Computed values

PBEsol predicts that tetragonal Al2B3N5 (#119) (8 GPa) has a lowest optical phonon at the zone centre (negative if imaginary) of 200.7 cm⁻¹, a mean electronic relative permittivity of 4.778, a long-wavelength refractive index (mean over directions) of 2.186 and a birefringence (extraordinary less ordinary index) of -0.016.
r2SCAN predicts that Cs2PbCl2At2 (I4/mmm) (at 6 GPa) has a computed band gap of 2.24 eV.
MACE-MPA-0 (machine-learned potential) predicts that tetragonal ordered Mg0.2Hg0.8S0.2Te0.8 (#119) (ε_biax = +1.5% in the (001) plane, all other strains zero) (remark: without LO-TO splitting) has a highest zone-center phonon of 231 cm-1.
optPBE-vdW gives rhombohedral MnCdSe2 (#166) a density of states within about 0.2 eV of the Fermi level of 0.454 states/eV per atom, a mean Fermi velocity of 2.959 10⁵ m/s, a spin polarisation near the Fermi level of -24.32 % and a largest spin moment on one atom of 2.959 μB.
HSE06 gives orthorhombic ZrSnGe2O8 (#44) a computed smallest direct gap of 3.471 eV.
evGW0@r²SCAN gives rhombohedral NaIrS2 (#160) a computed smallest direct gap of 1.880 eV.
HSE06 gives rhombohedral ordered LiZnP0.5Sb0.5 (#160) a computed band gap of 0.77 eV.
optB88-vdW predicts that orthorhombic Mg2CdTe3 (#36) has a formation energy of -0.77 eV/atom.
PBEsol gives orthorhombic Y2B3C (#44) a lowest optical phonon at the zone centre (negative if imaginary) of 183.8 cm⁻¹.
LDA predicts that Zr3S2Se4 (P-3m1) has a computed band gap of 0.19 eV.
r²SCAN+D3(BJ)-ATM gives spinel ZnGa2O4 (#227) (-1.5% strain applied along the [111] axis) an energy relative to the unstrained cell of 2.156 meV/atom and a uniaxial stress, positive in tension of -4.461 GPa.
LDA gives low-pressure Mg3BN3 a computed band gap of 1.33 eV.
PBEsol gives RbKNa2Se2 (P4mm) a static dielectric constant of 9.0.
HISS predicts that orthorhombic PtGe2 (#58) (ε_biax = +2% in the (001) plane, all other strains zero) has a density of states within about 0.2 eV of the Fermi level of 0.269 states/eV per atom, an energy relative to the unstrained cell of 16.57 meV/atom and a mean in-plane stress, positive in tension of 7.282 GPa.
PET-OMat-S (machine-learned potential) gives monoclinic Cu2HgGeS2Te2 (#5) (ε_biax = +1% in the (010) plane) (remark: without LO-TO splitting) a highest zone-center phonon of 305 cm-1.
HSE06 predicts that tetragonal ZnSnP2 (#115) (ε_biax = +1.6% in the (001) plane) has a computed band gap of 1.23 eV. Experiment gives ZnSnP2 (chalcopyrite, I-42d) a band gap of 1.45 eV (300 K, direct, undoped).
r2SCAN predicts that cubic Hf2MoCu (#225) has a formation energy of -0.11 eV/atom.
PET-OMAD-S (machine-learned potential) gives tetragonal SnSi5 (#119) (1.5 GPa) a volume of 21.7 Å³/atom.
PBEsol gives orthorhombic BaSnF4 (#38) a volume of 18.6 Å³/atom.
BEEF-vdW gives 3R-MoS2 a volume of 19.5 Å³/atom. As measured, it has a volume of 17.61 Å³/atom (diffraction).
SCAN gives fcc V a density of states within about 0.2 eV of the Fermi level of 1.539 states/eV per atom, a mean Fermi velocity of 3.632 10⁵ m/s and an energy relative to the bcc structure of 246.2 meV/atom.
LDA+SOC gives trigonal BaRhSbO6 (#149) a largest spin moment on one atom of 0.985 μB and a largest orbital moment on one atom, in size of 0.032 μB.
MS2 predicts that LiRuF6 (P312) (-1.2% biaxial strain in the (0001) plane) has a magnetic moment of 0.38 μB/atom.
PBEsol gives monoclinic NaScSTe (#9) (remark: doubtful: it relaxed to a cell whose proportions differ from the given one's by over 8%) a formation energy of -1.37 eV/atom.
MACE-MPA-0 (machine-learned potential) gives rhombohedral Au3AgZn4 (#166) (remark: without LO-TO splitting) a highest zone-center phonon of 144 cm-1.
HSE12 gives tetragonal Cs2SrZnBi2 (#115) a computed smallest direct gap of 0.816 eV and a hole mass (harmonic mean over directions) of 0.513 m_e.
r2SCAN predicts that tetragonal Sc2PdAg (#123) (remark: without LO-TO splitting) has a highest zone-center phonon of 250 cm-1.
HSE06 predicts that rhombohedral ScInS2 (#166) has a computed smallest direct gap of 2.185 eV and a hole mass (harmonic mean over directions) of 0.287 m_e.
PET-OMat-S (machine-learned potential) predicts that tetragonal LaCaSi4 (#119) has a volume of 21.4 Å³/atom.
PBEsol gives tetragonal LiNa2CuO2 (#139) a static dielectric constant of 8.6.
PBEsol predicts that NbIr2Cu (I4/mmm) has a resistivity at 300 K of 12.6 μΩ cm.
MS-B86bl predicts that orthorhombic TiCoMo (#74) has a formation energy of -0.09 eV/atom.